First-principles data

Ru4Co4Au [I4/mmm]
functional: MACE-MPA-0 (machine-learned potential)
bulk modulus: 215 GPa

cubic BaCuSi [P2₁3, No. 198]
functional: PBEsol
bulk modulus: 57 GPa

orthorhombic ordered CaHf₁.₅Zr₀.₅Ir₂ [C222, No. 21]
functional: SevenNet-0 (machine-learned potential)
bulk modulus: 117 GPa

monoclinic TiSi₂ [P2₁/m, No. 11]
functional: r2SCAN
bulk modulus: 135 GPa
observed: TiSi2 (Fddd): bulk modulus = 148.9 GPa (single crystal, Hill average of Nakamura's measured elastic constants)

monoclinic InS [C2/m, No. 12]
functional: MACE-MPA-0+D3(BJ) (machine-learned potential)
bulk modulus: 38 GPa

orthorhombic Mg₂Ag₂BiSb [Imma, No. 74]
functional: MACE-MPA-0 (machine-learned potential)
bulk modulus: 49 GPa

tetragonal Cs₂NiCl₅ [I4mm, No. 107]
functional: SevenNet-l3i5+D3(BJ) (machine-learned potential)
bulk modulus: 12 GPa

hexagonal Nb₂W₅C₇ [P6̄m2, No. 187]
functional: MACE-MPA-0 (machine-learned potential)
bulk modulus: 434 GPa